First-principles data

compound & space group & case & method & result & experiment \\
\hline
double perovskite ReFeCa$_{2}$O$_{6}$ & - & - & PBE+U & largest local spin magnetic moment μ$_{spin}$ 3.710 μB & ordered moment 4 μB (monoclinic double perovskite, low-temperature phase 1, for Fe, 2 K, neutron powder diffraction) \\
rhombohedral ordered Ta$_{0.5}$Nb$_{0.5}$C & No. 166 & at p = 6 GPa & AM05 & average volume per atom 10.8 Å³ per atom & - \\